Computed values

[r²SCAN0] rock-salt RbF (space group Fm-3m): static dielectric constant = 6.0; vs lab value: static permittivity 6.5 (table mostly at 300 K)
[GGA-PBE] copper metaborate CuB2O4: static dielectric constant = 7.9; vs lab value: static permittivity 5.3 (tetragonal, ceramic, 293 K, terahertz time domain spectroscopy)